Computed values

When Co5Ir [C2/m] is calculated with PBEsol+DMFT, the maximum dynamically screened moment of a d shell in the paramagnetic state is 0.712 Bohr magnetons, the largest instantaneous d-electron local moment is 1.611 Bohr magnetons and the quasiparticle mass enhancement is 1.983.
When LiBa2TiO6 [Fm-3m] is calculated with r2SCAN+rVV10 (remark: doubtful), the cell volume per atom is 13 Å^3/atom.
We ran rigid-ion Morse (force field) on CaTi2O4-type magnesium aluminate (uniaxially strained by +1.5% along [100]) and found that its cell volume per atom is 9 Å^3/atom. As measured, unstrained MgAl2O4 (Fd-3m) has a volume of 9.45 Å³/atom (diffraction).
We ran AM05 on Rh2CuAl [P4/mmm] (remark: doubtful: it includes the strain energy of another functional's geometry) and found that its formation energy per atom is -0.5 eV per atom.
When Li2LaAlO4 [I-42m] is calculated with r2SCAN, the a-axis length is 5.196 Å, the lattice parameter c is 6.659 Å, the crystallographic density Dx is 4.503 g/cm^3 and the average nearest-neighbor distance ⟨dNN⟩ is 1.909 Å.
We ran r2SCAN on Pd6AgAu3In2 [Cm] and found that its Debye temperature derived from elastic moduli is 245.4 K.
When zinc-blende BeSe [F-43m] (+2.4% biaxial strain in the (111) plane, other dimensions held) is calculated with HSE06 (remark: without LO-TO splitting), the ω_max(Γ) is 494 cm⁻¹. In experiments on BeSe (F-43m), the highest zone-centre phonon is 501 cm⁻¹ (film, Raman scattering).
We ran r2SCAN+SOC on ordered K0.5Na0.5InSi [P4mm] and found that its formation energy per atom is 0.0 eV per atom.
We ran PBEsol on Ta2ZrMoC4 [Pmmm] and found that its cell volume per atom is 11 Å^3/atom.
When Ga2AlNSb2 [Imm2] is calculated with PET-OMat-S (machine-learned potential), the cell volume per atom is 22 Å^3/atom.
When Ti2CoGa [F-43m] is calculated with r2SCAN (remark: doubtful), the formation energy per atom is -0.3 eV per atom.
When vanadium pentasulfide [C2/c] (constrained to the Ta2S5 lattice) is calculated with r2SCAN, the average nearest-neighbor distance ⟨dNN⟩ is 2.180 Å and the avg. NN distance at the V site (6 neighbors) is 2.438 Å.
We ran PBEsol on KCuAl2Se4 [I-4] (remark: doubtful) and found that its static relative permittivity is 10.
When MgPbF6 [Fm-3m] is calculated with MS0, the conduction-band effective mass is 0.62 m_0.
We ran PBEsol on V3Ru [Cmcm] and found that its total EPC strength λ is 0.253 and its electron mean free path at 300 K is 11.44 nm.
When PtTeF2 [P21/m] is calculated with evGW@r2SCAN, the calculated Eg (direct) is 2.463 eV.